Computed values

DFT-PBEsol gives cubic AuCu4Ag (F-43m) a V/N of 13.2 Å³ per atom.
PET-OMAD-S (machine-learned potential) gives orthorhombic BeZn3Se3Te (Pmm2) a V/N of 22.3 Å³ per atom.
PET-OMat-S (machine-learned potential) predicts that monoclinic ordered Mg0.75Zn0.25S0.5Se0.25Te0.25 (Pm) has a V/N of 25.7 Å³ per atom.
MACE-MPA-0+D3(BJ) (machine-learned potential) gives monoclinic CuNbO3 (C2/m) ((001)-plane biaxial strain: -2%) a V/N of 13.3 Å³ per atom. In experiments on unstrained CuNbO3 (C2/m), the volume is 13.54 Å³/atom (diffraction).